compound & space group & case & experiment & method & remark & result \\
\hline
CsNa2Bi & P-3m1, trigonal & - & - & DFT-HSE06 & - & calculated largest E_g near the Fermi energy 0.418 eV; calculated ε(lowest unoccupied) − ε(highest occupied) 0.418 eV \\
Sr2CoNbO6 & Fm-3m, cubic & neutral Co-on-Nb antisite defect, 40-atom cell & - & RS-DDH & doubtful: the moment doesn't fit the electron count, so bands are partly filled on this k-mesh & calculated largest E_g near the Fermi energy 0.566 eV; calculated ε(lowest unoccupied) − ε(highest occupied) 0.000 eV; total spin magnetic moment of the cell 4.75 μ_B; maximum local spin moment 2.972 μ_B \\
monoclinic Cu2SiS3 & Cc, monoclinic & Sb substitutional on Si, 25% Sb & undoped Cu2SiS3 (Cc): band gap = 2.56 eV (powder) & DFT-HSE06 & - & calculated largest E_g near the Fermi energy 2.123 eV; calculated ε(lowest unoccupied) − ε(highest occupied) 0.000 eV \\
TiSnS3Se & - & freestanding sheet & - & HISS & - & calculated largest E_g near the Fermi energy 0.709 eV; calculated ε(lowest unoccupied) − ε(highest occupied) 0.709 eV \\
InAlPSb & P1 & neutral In vacancy (site 2 of 4), 32-atom cell & - & HSEsol & doubtful: the moment doesn't fit the electron count, so bands are partly filled on this k-mesh & calculated largest E_g near the Fermi energy 0.442 eV; calculated ε(lowest unoccupied) − ε(highest occupied) 0.000 eV; total spin magnetic moment of the cell 1.993 μ_B; maximum local spin moment 0.246 μ_B \\
Sr3BSbO3 & P63/mmc, hexagonal & Sn substitutional on Sb, 1 in 6 & - & WC & - & calculated largest E_g near the Fermi energy 1.763 eV; calculated ε(lowest unoccupied) − ε(highest occupied) 0.000 eV \\
ordered YSc1.5In0.5N3 & Pm, monoclinic & neutral missing Sc atom (site 1 of 3), 24-atom cell & - & DFT-HSE06 & doubtful: the k-mesh, or the interpolation on it, may be too coarse & calculated largest E_g near the Fermi energy 1.043 eV; total spin magnetic moment of the cell 3 μ_B; maximum local spin moment 0.694 μ_B \\
ordered TiPtGe0.25Si0.75 & R3m, rhombohedral & - & - & DFT-HSE06 & - & calculated largest E_g near the Fermi energy 1.650 eV; calculated ε(lowest unoccupied) − ε(highest occupied) 1.650 eV \\
gamma-Y2Si2O7 & P21/c, monoclinic & - & - & DFT-HSE06 & - & calculated largest E_g near the Fermi energy 6.739 eV; calculated ε(lowest unoccupied) − ε(highest occupied) 6.739 eV \\
NaBGeO4 & I-4, tetragonal & - & - & WC & - & calculated largest E_g near the Fermi energy 4.637 eV; calculated ε(lowest unoccupied) − ε(highest occupied) 4.637 eV \\
ordered Sn1.5GeSi0.5N4 & Cm, monoclinic & neutral Si-on-Sn antisite defect (4-fold site), 28-atom cell & - & HSE12 & - & calculated largest E_g near the Fermi energy 2.226 eV; calculated ε(lowest unoccupied) − ε(highest occupied) 2.226 eV \\
wolframite-type ScNbO4 & P2/c, monoclinic & Zn substitutional on Nb, 1 in 4 & undoped ScNbO4 (monoclinic wolframite-type, P2/c): band gap = 4.8 eV (powder, UV-vis diffuse reflectance) & mBJ & doubtful & calculated largest E_g near the Fermi energy 1.861 eV \\
YScGa2N4 & P2/m, monoclinic & - & - & BLYP & - & calculated largest E_g near the Fermi energy 1.509 eV; calculated ε(lowest unoccupied) − ε(highest occupied) 1.509 eV \\
NaSnF2Cl & P21/m & - & - & r2SCAN+D3(BJ)-ATM & - & calculated largest E_g near the Fermi energy 3.800 eV; calculated ε(lowest unoccupied) − ε(highest occupied) 3.800 eV \\
tetragonal BaTiO3 & - & Sr substitutional on Ba, 1 in 8 & undoped BaTiO3 (perovskite, P4mm): band gap = 3.22 eV & AK13 & - & calculated largest E_g near the Fermi energy 2.287 eV; calculated ε(lowest unoccupied) − ε(highest occupied) 2.287 eV \\
ordered Mg0.75Zn0.25O & Imm2, orthorhombic & Al substitutional on Zn, 1 in 8 & - & DFT-HSE06 & - & calculated largest E_g near the Fermi energy 4.027 eV; calculated ε(lowest unoccupied) − ε(highest occupied) 0.000 eV \\